- orthorhombic Ge2NiPt (space group Pmn2_1), (100) surface, 7.2 Å thick film: SevenNet-l3i5 (machine-learned potential) surface energy 1.06 J/m2
- 4H-metallic silver (space group P6_3/mmc), (0001) surface, 16.3 Å thick film: PET-OMat-S (machine-learned potential) surface energy 0.69 J/m2; vs observed: Ag (Fm-3m): mean surface energy = 1.1 J/m² (solid-vapour, at the melting point)
- orthorhombic ordered Ge0.5Si0.5O2 (space group Cmmm), (010) surface, 12.4 Å thick film: rev-vdW-DF2 computed band gap 2.14 eV
- tetragonal Ba2O6SnTi (space group P4/mmm): DFT-PBEsol energy of formation -2.76 eV/atom
- orthorhombic ordered MnP0.5As0.5 (space group Pmc2_1), (010) surface, 11.8 Å thick film: DFT-PBEsol work function 3.78 eV
- rhombohedral Cd3Hg2S3Se2 (space group R3m), Va(Se)^× (next to 4 Cd), 40-atom simulation cell, with respect to the elemental phases: DFT-r2SCAN defect formation energy 2.95 eV
- zinc-blende tantalum(IV) carbide, Va(Ta)^×, 32-atom host supercell, C-rich regime: PET-MAD-S 1.6 (machine-learned potential) defect formation energy 3.89 eV
- orthorhombic LaMnSi2 (space group Cmcm), (001) surface, 10.0 Å thick film: r2SCAN+rVV10 (remark: doubtful: it includes the strain energy of another functional's geometry) surface energy 1.50 J/m2
- rock-salt stannous telluride (space group Fm-3m), (110) surface, 4.5 Å thick film: DFT-HSE06 electron affinity 3.54 eV; vs observed: SnTe (cubic, Fm-3m): electron affinity = 4.5 eV (298 K)
- trigonal Pt3Se5Te (space group P3m1): rev-vdW-DF2 density of states within about 0.4 eV of the Fermi level 0.287 states/eV per atom
- MgO4Sn3, free-standing 2D crystal: DFT-r2SCAN (remark: doubtful) electron affinity 1.92 eV
- InScTe3 (space group Cm), sheet, 1 layer: PBE+D3(BJ) (remark: doubtful) ionization energy 4.90 eV
- monoclinic Mg5O6Zn (space group C2/m), Va(Mg)^× (site 3 of 3), 24-atom simulation cell, with respect to the elemental phases: DFT-r2SCAN defect formation energy 8.94 eV
- CdBr2 (space group P-4m2): PBE+D3(BJ) volume 33.3 Å³/atom
- orthorhombic Bi2Se3 (space group Pnma), (001) surface, 22.9 Å film: DFT-PBE ionization energy 5.38 eV
- monoclinic Ag3Au2Ni3Sn4 (space group P2/m): PW91 (remark: doubtful: it includes the strain energy of another functional's geometry) energy of formation -0.03 eV/atom
- monoclinic Cl6Na3Sc (space group P2_1/c), Zr(Sc), substituted fraction x = 1/4: DFT-PBE lattice constant a 6.808 Å, lattice constant b 7.218 Å, lattice constant c 12.14 Å, mean distance from the doped site to its 6 nearest neighbours 2.559 Å, change in volume per atom 0.725 %
- rhombohedral CuSe2Zn (space group R3m): PET-OMAD-S (machine-learned potential) bulk modulus 69 GPa
- NaLaO2 (space group I41/amd): MACE-MPA-0 (machine-learned potential) energy of formation -2.83 eV/atom
- Sn4Ge3Si5 (space group Cm), neutral Ge vacancy (next to 3 Si and 1 Sn), 36-atom cell, from the pure elements: DFT (LDA) (remark: doubtful: it includes the strain energy of another functional's geometry) defect formation energy 1.72 eV
- willemite-II trisilicon tetranitride (space group I-43d), Bi(Si), substituted fraction x = 1/12: DFT-PBEsol lattice constant a 6.588 Å, mean distance from the doped site to its 4 nearest neighbours 2.166 Å, change in volume per atom 6.199 %
- cubic cobalt metal (Co) (space group Fm-3m): WC density of states within about 0.2 eV of the Fermi level 1.186 states/eV per atom, mean Fermi velocity 3.686 10⁵ m/s, spin polarisation near the Fermi level -73.29 %, largest spin moment on one atom 1.677 μB; vs observed: Co (cubic close-packed (fcc), nanocrystalline, Fm-3m): ordered moment = 1.8 μB (film, 21.6 nm, for Co, 300 K, SQUID magnetometry)
- HfTiN2 (space group P4/mmm), (110) surface, 8.8 Å film: DFT (LDA) (remark: doubtful: the k-mesh, or the interpolation on it, may be too coarse) density of states within about 0.2 eV of the Fermi level 0.505 states/eV per atom
- HfTa2C3 (space group P-3m1): DFT-PBEsol (remark: without LO-TO splitting) top optical phonon 667 cm-1
- orthorhombic chromium(III) tantalate (CrTaO4) (space group Cmmm), (010) surface, 13.1 Å thick film: DFT-PBEsol work function 5.21 eV
- orthorhombic Al7MnZr4 (space group Amm2): DFT (LDA) net moment 0.17 μB/atom
- tin(II) oxide (SnO), In(Sn) in a sheet, x_In = 5.56%: DFT-PBEsol work function 4.73 eV
- tetragonal lutetium nickel borocarbide (LuNi2B2C) (space group I4/mmm), (100) surface, 5.1 Å thick film: DFT-r2SCAN mean distance to the nearest neighbour 1.817 Å, distance between the film's outermost nuclei 3.638 Å, shortest distance between two atoms 1.444 Å
- palladium (Pd), (110) surface, 4.2 Å thick film: EAM (force field) surface energy 1.48 J/m2; vs observed: Pd (fcc, Fm-3m): mean surface energy = 2.1 J/m²
- monoclinic ordered BiBr0.5I2.5 (space group Cm), free-standing 2D crystal, thickness of 4 layers: r2SCAN+rVV10 (remark: doubtful) ionization energy 6.78 eV
- trigonal AlAs4Ga2In (space group P3m1), Sn(Ga) (site 1 of 2), x_Sn = 25%: DFT-PBEsol lattice constant a 4.110 Å, lattice constant c 13.76 Å, mean distance from the doped site to its 4 nearest neighbours 2.687 Å, change in volume per atom 3.878 %
- CoNi4Al3Si2 (space group Amm2): DFT-PBEsol density 6.362 g/cm³, mean distance to the nearest neighbour 2.402 Å, lattice constant a 2.831 Å, lattice constant b 3.984 Å, lattice constant c 19.94 Å, mean distance from Al to its 8 nearest neighbours 2.467 Å